Calculated properties

With PET-OMAD-S (machine-learned potential), we obtain for AlZnRhIr in F$\bar{4}$3m a polycrystalline longitudinal sound velocity of 5.306 km s⁻¹, a polycrystalline shear wave velocity of 2.871 km s⁻¹ and a Debye temperature from elastic constants of 403.4 K.

With PET-MAD-S 1.6 (machine-learned potential), we obtain for AgAuScY in F$\bar{4}$3m a polycrystalline longitudinal sound velocity of 3.757 km s⁻¹, a polycrystalline shear wave velocity of 1.766 km s⁻¹ and a Debye temperature from elastic constants of 212.1 K.

Calculations on CoWTi$_{2}$ in Cmmm with r²SCAN yield a polycrystalline longitudinal sound velocity of 5.321 km s⁻¹, a polycrystalline shear wave velocity of 2.725 km s⁻¹ and a Debye temperature from elastic constants of 371.6 K.

With GGA-PBEsol, we obtain for Ag2AlGaTe4 in I-4 a polycrystalline longitudinal sound velocity of 3.583 km s⁻¹, a polycrystalline shear wave velocity of 1.766 km s⁻¹ and a Debye temperature from elastic constants of 190.2 K.

Calculations on GaYb in Pm$\bar{3}$m with PET-OMat-S (machine-learned potential) yield a polycrystalline longitudinal sound velocity of 3.200 km s⁻¹, a polycrystalline shear wave velocity of 1.568 km s⁻¹ and a Debye temperature from elastic constants of 187.5 K.

With r²SCAN, we obtain for In$_{4}$Sr$_{3}$BaP$_{4}$ in I4mm a polycrystalline longitudinal sound velocity of 3.887 km s⁻¹, a polycrystalline shear wave velocity of 2.295 km s⁻¹ and a Debye temperature from elastic constants of 243.3 K.

With PET-MAD-S 1.6 (machine-learned potential), we obtain for In6NSbP2As2 in Cm a polycrystalline longitudinal sound velocity of 4.194 km s⁻¹, a polycrystalline shear wave velocity of 2.201 km s⁻¹ and a Debye temperature from elastic constants of 247.6 K.

Calculations on CuNi$_{3}$Co$_{6}$ in Amm2 with GGA-PBEsol yield a polycrystalline longitudinal sound velocity of 6.269 km s⁻¹, a polycrystalline shear wave velocity of 3.328 km s⁻¹ and a Debye temperature from elastic constants of 505.8 K.

With DFT-LDA, we obtain for Sn$_{2}$GeTeSe$_{3}$ in Cm a polycrystalline longitudinal sound velocity of 3.482 km s⁻¹, a polycrystalline shear wave velocity of 1.717 km s⁻¹ and a Debye temperature from elastic constants of 194.4 K.

Calculations on Sr6As2PAt3 in C2/m with GGA-PBEsol yield a polycrystalline longitudinal sound velocity of 3.194 km s⁻¹, a polycrystalline shear wave velocity of 1.846 km s⁻¹ and a Debye temperature from elastic constants of 185.6 K.

Calculations on Zn$_{2}$HgCdMg$_{2}$Te$_{6}$ in C2 with GGA-PBEsol yield a polycrystalline longitudinal sound velocity of 3.377 km s⁻¹, a polycrystalline shear wave velocity of 1.662 km s⁻¹ and a Debye temperature from elastic constants of 175.3 K.

Calculations on KCl with GGA-PBEsol yield a polycrystalline longitudinal sound velocity of 3.995 km s⁻¹, a polycrystalline shear wave velocity of 2.228 km s⁻¹ and a Debye temperature from elastic constants of 237.3 K. In the lab, it shows a longitudinal speed of sound of 4.11 km/s (sylvite, polycrystal, pore-free evaporite rock, mean value), a transverse speed of sound of 2.17 km/s (from the shear modulus and density) and a Debye temperature of 230 K (approximate).

Calculations on Ta3Nb5N6 in Amm2 with GGA-PBEsol yield a polycrystalline longitudinal sound velocity of 6.816 km s⁻¹, a polycrystalline shear wave velocity of 3.709 km s⁻¹ and a Debye temperature from elastic constants of 543.5 K.

With MACE-MPA-0 (machine-learned potential), we obtain for B$_{2}$Al$_{8}$P$_{2}$SbAs$_{7}$ in Pm a polycrystalline longitudinal sound velocity of 5.899 km s⁻¹, a polycrystalline shear wave velocity of 3.058 km s⁻¹ and a Debye temperature from elastic constants of 366.0 K.

Calculations on InAlScYN$_{4}$ in P2/m with GGA-PBEsol yield a polycrystalline longitudinal sound velocity of 7.625 km s⁻¹, a polycrystalline shear wave velocity of 4.327 km s⁻¹ and a Debye temperature from elastic constants of 633.6 K.

Calculations on Al$_{3}$TiRh$_{6}$Ir$_{6}$ in Fmm2 with GGA-PBEsol yield a polycrystalline longitudinal sound velocity of 5.524 km s⁻¹, a polycrystalline shear wave velocity of 2.881 km s⁻¹ and a Debye temperature from elastic constants of 400.4 K.

With GGA-PBEsol, we obtain for Ga$_{4}$Au$_{4}$PdNi$_{3}$Pt$_{4}$ in I4mm a polycrystalline longitudinal sound velocity of 4.184 km s⁻¹, a polycrystalline shear wave velocity of 1.886 km s⁻¹ and a Debye temperature from elastic constants of 261.2 K.

Calculations on NbIr3 in R-3m with SevenNet-0 (machine-learned potential) yield a polycrystalline longitudinal sound velocity of 4.604 km s⁻¹, a polycrystalline shear wave velocity of 1.825 km s⁻¹ and a Debye temperature from elastic constants of 248.8 K.

Calculations on RhIr$_{2}$Cr in I4/mmm with GGA-PBEsol yield a polycrystalline longitudinal sound velocity of 5.939 km s⁻¹, a polycrystalline shear wave velocity of 3.477 km s⁻¹ and a Debye temperature from elastic constants of 484.5 K.

Calculations on Ga$_{2}$AlInAs$_{2}$Sb$_{2}$ in Cm with PET-OMat-S (machine-learned potential) yield a polycrystalline longitudinal sound velocity of 4.162 km s⁻¹, a polycrystalline shear wave velocity of 2.376 km s⁻¹ and a Debye temperature from elastic constants of 258.1 K.

With PET-OMat-S (machine-learned potential), we obtain for AlNiCoNb in F$\bar{4}$3m a polycrystalline longitudinal sound velocity of 5.601 km s⁻¹, a polycrystalline shear wave velocity of 2.110 km s⁻¹ and a Debye temperature from elastic constants of 300.6 K.

Calculations on Ga$_{4}$Cu$_{4}$Ca$_{3}$ in I$\bar{4}$3m with MACE-MPA-0 (machine-learned potential) yield a polycrystalline longitudinal sound velocity of 4.309 km s⁻¹, a polycrystalline shear wave velocity of 2.218 km s⁻¹ and a Debye temperature from elastic constants of 274.3 K.

With PET-OMAD-S (machine-learned potential), we obtain for NiBa$_{2}$SbO$_{6}$ in Fm$\bar{3}$m a polycrystalline longitudinal sound velocity of 5.954 km s⁻¹, a polycrystalline shear wave velocity of 3.393 km s⁻¹ and a Debye temperature from elastic constants of 479.5 K.